Formula; Space group; System; Theory; Remark; Result; measured
rock-salt YS; Fm-3m; at 0.5 GPa; DFT-PBE; -; "N(E) within ~0.2 eV of EF 0.443 states/eV per atom; ⟨vF⟩ 9.024 10⁵ m/s"; -
LuIn3; Pm-3m; -; DFT (r2SCAN); -; "N(E) within ~0.2 eV of EF 0.407 states/eV per atom; direction-averaged ωp 6.757 eV; orientationally averaged ρλ figure of merit 10.87 10⁻¹⁶ Ω m²"; -
WRuN; P4/nmm; on the lattice of TaRuN; DFT (LDA); -; N(E) within ~0.2 eV of EF 0.745 states/eV per atom; -
half-Heusler BiNiMg; -; -; DFT (LDA); -; "N(E) within ~0.2 eV of EF 0.458 states/eV per atom; ⟨vF⟩ 7.120 10⁵ m/s"; -
MgCNi3; Pm-3m; ε_biax = -2% in the (001) plane; DFT-PBEsol; -; "N(E) within ~0.2 eV of EF 0.842 states/eV per atom; direction-averaged ωp 3.451 eV; in-plane Drude plasma frequency 3.460 eV; intraband plasma frequency ωp (E ∥ c) 3.432 eV; orientationally averaged ρλ figure of merit 10.65 10⁻¹⁶ Ω m²; ρλ figure of merit for basal-plane transport 10.80 10⁻¹⁶ Ω m²"; unstrained MgCNi3 (Pm-3m): plasma energy 2.11 eV (polycrystal, 300 K, Drude-Lorentz fit to infrared conductivity)
AlAg; P3m1; same cell size and shape as AgIn; DFT-PBEsol; doubtful; "N(E) within ~0.2 eV of EF 0.381 states/eV per atom; ⟨vF⟩ 8.170 10⁵ m/s"; -
hcp yttrium; P63/mmc; ε_biax = +1% in the (0001) plane; DFT (r2SCAN); -; "N(E) within ~0.2 eV of EF 1.844 states/eV per atom; ⟨vF⟩ 2.860 10⁵ m/s; direction-averaged ωp 3.894 eV; in-plane Drude plasma frequency 3.184 eV; intraband plasma frequency ωp (E ∥ c) 5.021 eV; orientationally averaged ρλ figure of merit 10.98 10⁻¹⁶ Ω m²"; -
RuB2-type osmium diboride; -; ε_biax = -1.2% in the (010) plane; DFT (r2SCAN); -; "N(E) within ~0.2 eV of EF 0.174 states/eV per atom; direction-averaged ωp 4.686 eV; orientationally averaged ρλ figure of merit 15.55 10⁻¹⁶ Ω m²; E(ε) − E(0) 5.873 meV atom⁻¹; average in-plane stress (σxx + σyy)/2 (tensile > 0) -8.845 GPa"; -
Nb2TaWC4; P4/mmm; -; DFT-PBEsol; doubtful; N(E) within ~0.2 eV of EF 0.374 states/eV per atom; -
NbZrRuC; P-6m2; on the lattice of NbMoRuC; DFT (r2SCAN); -; N(E) within ~0.2 eV of EF 0.524 states/eV per atom; -
AuLaGe; P63mc; under uniaxial strain of +0.8% in the [0001] direction; revPBE; doubtful; N(E) within ~0.2 eV of EF 0.283 states/eV per atom; -
Sn2CuAg; P-3m1; -; DFT (r2SCAN); -; "N(E) within ~0.2 eV of EF 0.338 states/eV per atom; ⟨vF⟩ 10.57 10⁵ m/s; arithmetic mean of the Voigt and Reuss shear moduli 29.47 GPa; E_VRH 78.09 GPa; C11 112.1 GPa; C12 63.96 GPa"; -
Mo (molybdenum); Im-3m; -; WC; -; "N(E) within ~0.2 eV of EF 0.623 states/eV per atom; ⟨vF⟩ 7.978 10⁵ m/s; direction-averaged ωp 8.863 eV; orientationally averaged ρλ figure of merit 5.837 10⁻¹⁶ Ω m²"; "plasma energy 5.78 eV (from infrared Drude fit, optical); Mo (Im-3m): product of resistivity and mean free path 6.2 10⁻¹⁶ Ω m² (film, 295 K, by Fuchs' model, Fuchs-Sondheimer fit of resistivity against thickness)"
Al; Fm-3m; -; DFT-PBE; -; "N(E) within ~0.2 eV of EF 0.412 states/eV per atom; ⟨vF⟩ 14.34 10⁵ m/s; C11 110.8 GPa; C12 62.45 GPa; C44 31.01 GPa; direction-averaged ωp 12.43 eV"; C11 108 GPa (fcc, single crystal, 298 K), C12 61.9 GPa, C44 28 GPa (fcc, single crystal, 298 K), plasma energy 12.5 eV (298 K, intraband Drude strength, optical)
Zn2Li3; R-3m; -; RPBE; -; "N(E) within ~0.2 eV of EF 0.337 states/eV per atom; direction-averaged ωp 6.566 eV; in-plane Drude plasma frequency 7.337 eV; intraband plasma frequency ωp (E ∥ c) 4.658 eV; orientationally averaged ρλ figure of merit 10.22 10⁻¹⁶ Ω m²; ρλ figure of merit for basal-plane transport 8.619 10⁻¹⁶ Ω m²"; -
SnCuAg; F-43m; same cell size and shape as AgCuAl; revPBE; -; "N(E) within ~0.2 eV of EF 0.333 states/eV per atom; ⟨vF⟩ 12.34 10⁵ m/s"; -
TiP2 (titanium diphosphide); P6/mmm; -; DFT (r2SCAN); -; "N(E) within ~0.2 eV of EF 0.915 states/eV per atom; ⟨vF⟩ 4.675 10⁵ m/s"; -
Nb2TaHfN4; P4mm; -; DFT-PBE; -; N(E) within ~0.2 eV of EF 0.405 states/eV per atom; -
NbSiC2; P3m1; -; DFT-PBE; -; "N(E) within ~0.2 eV of EF 0.605 states/eV per atom; ⟨vF⟩ 2.934 10⁵ m/s"; -
Au3Pd; Pm-3m; on the lattice of Au3Cu; DFT-PBEsol; doubtful; N(E) within ~0.2 eV of EF 0.323 states/eV per atom; -
Zn3Ga2; R-3m; -; WC; -; N(E) within ~0.2 eV of EF 0.356 states/eV per atom; -
GaPtLi2; F-43m; -; DFT (LDA); -; "N(E) within ~0.2 eV of EF 0.329 states/eV per atom; ⟨vF⟩ 8.891 10⁵ m/s"; -
Zn2SrAs2; P-3m1; same cell size and shape as SrZn2Sb2; DFT-PBEsol; doubtful; N(E) within ~0.2 eV of EF 0.036 states/eV per atom; -
CsCl-type AuMg; -; -; DFT-PBE; -; "N(E) within ~0.2 eV of EF 0.280 states/eV per atom; ⟨vF⟩ 12.99 10⁵ m/s; direction-averaged ωp 8.696 eV; orientationally averaged ρλ figure of merit 8.934 10⁻¹⁶ Ω m²"; -
MoNbN; P3m1; -; DFT-PBEsol; -; "N(E) within ~0.2 eV of EF 0.617 states/eV per atom; ⟨vF⟩ 5.476 10⁵ m/s; arithmetic mean of the Voigt and Reuss shear moduli 97.35 GPa; E_VRH 259.0 GPa; C11 377.4 GPa; C12 117.6 GPa"; -
CaPd2As2; I4/mmm; -; revTPSS; -; N(E) within ~0.2 eV of EF 0.359 states/eV per atom; -
Cu3Pt; Pm-3m; at a pressure of 12 GPa; DFT-PBEsol; doubtful; "N(E) within ~0.2 eV of EF 0.474 states/eV per atom; ⟨vF⟩ 5.106 10⁵ m/s"; -
B2 RuTi; -; -; DFT-PBEsol; -; "N(E) within ~0.2 eV of EF 0.254 states/eV per atom; ⟨vF⟩ 7.363 10⁵ m/s; arithmetic mean of the Voigt and Reuss shear moduli 116.8 GPa; E_VRH 300.5 GPa; C11 450.3 GPa; C12 126.4 GPa"; -
diamond cubic tin; -; under uniaxial strain of -2.4% in the [110] direction; AM05; -; "N(E) within ~0.2 eV of EF 0.067 states/eV per atom; E(ε) − E(0) 3.327 meV atom⁻¹; axial stress under uniaxial loading (tensile positive) -1.319 GPa"; -
alpha-magnesium; -; ε_biax = -3% in the (0001) plane; DFT (r2SCAN); -; "N(E) within ~0.2 eV of EF 0.363 states/eV per atom; ⟨vF⟩ 9.724 10⁵ m/s; direction-averaged ωp 7.418 eV; in-plane Drude plasma frequency 6.878 eV; intraband plasma frequency ωp (E ∥ c) 8.393 eV; orientationally averaged ρλ figure of merit 10.47 10⁻¹⁶ Ω m²"; -
rock-salt ZnS; Fm-3m; -; PBE+D3(BJ); doubtful; N(E) within ~0.2 eV of EF 0.113 states/eV per atom; -
rhombohedral Sb; R-3m; -2% biaxial strain in the (0001) plane; DFT-PBEsol; doubtful: the k-mesh, or the interpolation on it, may be too coarse; N(E) within ~0.2 eV of EF 0.147 states/eV per atom; -